How well do first-principles methods describe rhombohedral GeSb2Te4?

Density. Calculations give 6.33 g/cm³ with r2SCAN+U+rVV10, 6.34 g/cm³ with vdW-DF3-opt2, 6.29 g/cm³ with r2SCAN+D4, 6.33 g/cm³ with r2SCAN+rVV10, 6.033 g/cm³ with rVV10, 6.12 g/cm³ with DFT (r2SCAN), 6.453 g/cm³ with DFT (PBE), 6.307 g/cm³ with rev-vdW-DF2 and 6.33 g/cm³ with optB86b-vdW. In the lab it is 6.467 g/cm³ (stable, layered, calculated from lattice parameters).

Formation energy. Calculations give -0.099 eV/atom with r2SCAN+D4, -0.105 eV/atom with r2SCAN+rVV10, -0.111 eV/atom with rev-vdW-DF2, 0.033 eV/atom with PET-MAD-S 1.6 (machine-learned potential), -0.111 eV/atom with vdW-DF3-opt2, 0.005 eV/atom with DFT (PBE), -0.022 eV/atom with DFT (PBEsol), -0.104 eV/atom with DFT (LDA), -0.097 eV/atom with DFT (r2SCAN), -0.117 eV/atom with rVV10, -0.105 eV/atom with r2SCAN+U+rVV10, -0.112 eV/atom with optB86b-vdW and -0.026 eV/atom with MACE-MPA-0 (machine-learned potential). In the lab it is -79.14 kJ/mol, or -0.1172 eV/atom (formation enthalpy, layered tetradymite-like, 298 K, silver-saturated, extrapolated from 455-505 K, EMF of galvanic cells).

Lattice constant c. Calculations give 41.34 Å with rVV10, 39.32 Å with rev-vdW-DF2 and 39.4 Å with DFT (PBE). Experiment gives 41.13 Å (21-layer polytype, powder, X-ray diffraction).